compound; symmetry; system; method; remark; result; lab value
CuIn3Sb2Te2; P-4m2; -; r²SCAN+rVV10; -; net magnetization 0.0 Bohr magnetons per atom; -
Cd3Ti5N4; P63/mmc; -; DFT-r2SCAN; -; net magnetization 0.0 Bohr magnetons per atom; -
Cu5V2O10; P-3m1; -; r²SCAN+U; the magnetic order is undecided; "largest atom-resolved magnetic moment 0.71 μB; net magnetization 0.00 T; min(E_non-FM) − E_FM -17 meV per magnetic atom"; -
Cs4WS5; P21/m; -; DFT-r2SCAN; -; "density 3.86 g cm⁻³; E_hull (compound itself excluded from the hull) 34 meV per atom; energy of cohesion 3.73 eV/atom"; -
NiV2O6; P-1; (010) surface; r²SCAN+U; -; IP 7.8 eV; -
hexagonal CuSe; -; -; r²SCAN+rVV10; -; volume per atom 20 Å³ per atom; volume = 19.31 Å³/atom (diffraction)
BeNiAlO4; Pnma; double counting: following, bands: pbesol, kelvin: 600; PBEsol+DMFT at 600 K; -; magnetic-ion contribution to the states at the poorer edge of that gap 0.00 %; -
Ti4GeN2; Cmcm; -; r²SCAN+DMFT at 600 K with a fixed double counting; -; share of the density of states projected onto magnetic ions at the poorer gap edge in dynamical mean-field theory (0 if there is no gap or a wide band sets it) 0.00 %; -
(100)-oriented K2SrTc2O5F2 surface; P21/m; -; DFT-r2SCAN; -; IP 2.9 eV; -
MnFe3B2; Fdd2; -; DFT-r2SCAN; -; "density 7.22 g cm⁻³; E_hull (compound itself excluded from the hull) 50 meV per atom; energy of cohesion 5.16 eV/atom; DOS at the Fermi level 0.53 per eV per atom"; -
TaMn2Fe6; Imm2; -; DFT-r2SCAN; -; ΔE_f 0.0 eV/atom; -
Ag26W7O34; C2; -; DFT-HSE06; -; net magnetization 0.0 Bohr magnetons per atom; -
Cu3GaO3; P63/mmc; -; DFT-r2SCAN; -; ΔE_f -0.8 eV/atom; -
CuZr2O5; Cc; -; DFT-r2SCAN; -; "density 6.00 g cm⁻³; E_hull (compound itself excluded from the hull) 59 meV per atom; energy of cohesion 6.63 eV/atom"; -
MnC6O2N10H8; Aea2; -; DFT-HSE06; -; computed smallest direct band-gap energy E_g,dir 4.29 eV; -
(100)-oriented Cs3Sc3Ti2S10 surface; Cm; -; r²SCAN+rVV10; -; surface energy γ 0.4 J m⁻²; -